Calculated properties

Compound & Space group & Case & Theory & Remark & Result & experiment \\
\hline
Al$_2$PAs & R3m & uniaxially strained by -3% along [0001] & GGA-PBE & - & average volume per atom 21.8 A^3/atom & - \\
SiC & P3m1 & - & GGA-PBEsol & - & average volume per atom 10.6 A^3/atom & SiC (24-layer polytype, R3m): volume 10.37 Å³/atom (diffraction) \\
hexagonal indium gallium aluminum oxide (In2GaAlO6) & P-6m2, No. 187 & P = 8 GPa & GW (G0W0@PBEsol) & - & calculated E$_{gap}$ 4.16 eV & - \\
orthorhombic GeS & Pnma & +2% uniaxial strain along [001], other dimensions held & GW (G0W0@PBE) & - & calculated E$_{gap}$ 1.58 eV & unstrained GeS (Pnma): band gap 1.65 eV \\
AgP2SbSe6 & C2 & - & r2SCAN+rVV10 & doubtful: it includes the strain energy of another functional's geometry & heat of formation -0.18 eV/atom & - \\
Al$_2$AsSb & P3m1 & - & HSE & - & calculated E$_{gap}$ 1.01 eV & - \\
CsRbCl2 & P-3m1 & +3% biaxial strain in the (0001) plane, other dimensions held & vdW-DF-cx & - & calculated E$_{gap}$ 4.96 eV & - \\
orthorhombic CaBr$_2$ & - & - & DFT-LDA & - & orientationally averaged electronic relative permittivity ε$_r$,∞ 3.369; mean long-wavelength refractive index 1.836 & - \\